Calculated properties

Task: estimate the DFT-r2SCAN result for tetragonal Co₁₈Au₂₀Ge₃ [I4/mmm].
Answer: volume 14.5 A^3/atom

Q: What does DFT-r2SCAN give for hexagonal V₃C₂As₂ [P6₃/mmc]?
A: The volume is 12.1 A^3/atom.

Q: What does DFT-r2SCAN give for Ir4Cu2Ga9 [Cm] (no spin)?
A: The volume is 15.6 A^3/atom.

Task: estimate the r2SCAN+D4 result for Ge3I4Br2 [P-3m1].
Answer: volume 34.1 A^3/atom

Task: estimate the r2SCAN+rVV10 result for rhombohedral NaPtGa₂ [R3̄m].
Answer: volume 19.4 A^3/atom

Q: What does DFT-r2SCAN give for Sr2CaSiO5 [P4/ncc]?
A: The volume is 14.7 A^3/atom.

Q: What does DFT-r2SCAN give for tetragonal ZrTa₂AgN [P4/nmm] (spin polarization neglected)?
A: The volume is 15.7 A^3/atom.

Task: estimate the r2SCAN+rVV10 result for tetragonal MgHgTe₂ [P4̄m2].
Answer: volume 34.0 A^3/atom

Task: estimate the DFT-r2SCAN result for trigonal In₅Zr₅Nb₄N₆ [P3m1].
Answer: volume 15.8 A^3/atom

Q: What does r2SCAN+U give for monoclinic La₂MgMoO₆ [P2₁/c]?
A: The volume is 12.7 A^3/atom.

Q: What does DFT-r2SCAN give for tetragonal Cd₃SiO₅ [P4₂/mcm]?
A: The volume is 13.0 A^3/atom.

Task: estimate the r2SCAN+rVV10 result for CaYGaGeO6 [I41/a].
Answer: volume 12.2 A^3/atom

Task: estimate the DFT-r2SCAN result for Ni3Sb5 [Cmc21].
Answer: volume 20.2 A^3/atom

Task: estimate the r2SCAN+U result for Na2PdTiO4 [I4/mmm].
Answer: volume 11.9 A^3/atom

Q: What does r2SCANh give for cubic MoIn₂₆SnP₂₆ [F4̄3m]?
A: The volume is 25.9 A^3/atom.

Q: What does DFT-r2SCAN give for SnTa2O6 [P-1]?
A: The volume is 16.1 A^3/atom.
In the lab, SnTa2O6 (Cc) shows a volume of 12.85 Å³/atom (diffraction).